SnSi3O8 (space group Pmmm) | r²SCAN+rVV10 | volume: 8.8 Å³/atom
LuCuGa (space group P63/mmc) | GGA-PBEsol | volume: 17.5 Å³/atom
tetragonal LuGeS (space group No. 129) | GGA-PBEsol | volume: 19.1 Å³/atom
tetragonal PdSrP (space group No. 109), [100] axis strained uniaxially by -1% | SG4 | volume: 20.9 Å³/atom
SrGa2Se2Te2 (space group Cccm) | GGA-PBEsol | volume: 29.3 Å³/atom
monoclinic B3AsPSb (space group No. 8) | LDA | volume: 14.1 Å³/atom
Al2In2PAs3 (space group C2/m), +3.6% biaxial strain in the (001) plane | r²SCAN | volume: 21.0 Å³/atom
tetragonal IrHf (space group No. 123) | r²SCAN | volume: 17.3 Å³/atom
monoclinic SiO2 (space group No. 9), -0.8% isotropic strain within the (010) plane | r²SCAN | volume: 14.8 Å³/atom [experiment: unstrained SiO2 (Cc): volume 14.74 Å³/atom (diffraction)]
LiNbO3-type SnZnO3 | HSE | volume: 11.3 Å³/atom
AlB3P2Sb2 (space group Cmm2) | r²SCAN+SOC | volume: 17.0 Å³/atom
rhombohedral Sn3SeS5 (space group No. 146), [11-20] axis strained uniaxially by -2.25% | HSE06+D3(BJ) | volume: 22.0 Å³/atom
tetragonal VTa2C2Si (space group No. 107) | MACE-MPA-0 (machine-learned potential) | volume: 13.0 Å³/atom
tetragonal Au2VNb2 (space group No. 139) | r²SCAN | volume: 16.8 Å³/atom
trigonal AlBaP2O8 (space group No. 164) | r²SCAN+D4 | volume: 13.4 Å³/atom
orthorhombic PdO2F (space group No. 20) | GGA-PBEsol | volume: 11.4 Å³/atom
orthorhombic CrV2Nb3 (space group No. 65), +3.6% isotropic strain within the (001) plane | rMS-RPBEl (remark: doubtful: it relaxed to a cell whose proportions differ from the given one's by over 8%) | volume: 15.9 Å³/atom
rhombohedral AlScN2 (space group No. 166) | GGA-PBEsol | volume: 9.7 Å³/atom
Co2TiSi2 (space group I4/mmm) | LDA | volume: 12.2 Å³/atom
trigonal Sn2ZrS3Se3 (space group No. 156) | SCAN+rVV10 | volume: 24.6 Å³/atom
InGa3P3Sb (space group P3m1) | PET-MAD-S 1.6 (machine-learned potential) | volume: 23.7 Å³/atom
rhombohedral MoTa4 (space group No. 166), [11-20] axis strained uniaxially by +1.5% | EAM (force field) | volume: 17.6 Å³/atom
orthorhombic PdAg2S2 (space group No. 36) | HSE (remark: doubtful: it relaxed to a cell whose proportions differ from the given one's by over 8%) | volume: 19.7 Å³/atom
K2CaCl4 (space group C2/m), +1% biaxial strain in the (010) plane | GGA-PBEsol | volume: 28.7 Å³/atom